Computed values

MoRu3 (P63/mmc) by MACE-MPA-0 (machine-learned potential) => V/N 14.5 Å^3/atom
Ag5In (R32) by HSE => V/N 18.3 Å^3/atom
ZnHgO2 (R-3m) by HSE => V/N 13.7 Å^3/atom
ordered Hg0.75Zn0.25Se (R3m), (11-20) in-plane biaxial strain of +2% by r2SCANh => V/N 28.1 Å^3/atom
RhPtCu4 (P4/mmm) by r2SCAN+SOC => V/N 12.6 Å^3/atom
B20 PtAl (P213) by HISS => V/N 14.3 Å^3/atom
VPdGa2 (P4/mmm) by HSE => V/N 14.1 Å^3/atom
Ba4Zn3HgAs4 (P1) by PBE0 => V/N 29.2 Å^3/atom
InSbGeTe4 (R3m) by r2SCAN+rVV10 => V/N 30.3 Å^3/atom
Ta2NbPt (Fm-3m) by rev-vdW-DF2 => V/N 17.0 Å^3/atom
NiAs-type AlAs (P63/mmc), +1.2% biaxial strain in the (0001) plane by r²SCAN => V/N 18.4 Å^3/atom; vs measured: unstrained AlAs (F-43m): volume 22.67 Å³/atom (diffraction)
Pd5InSb (P4/mmm) by HSE => V/N 17.2 Å^3/atom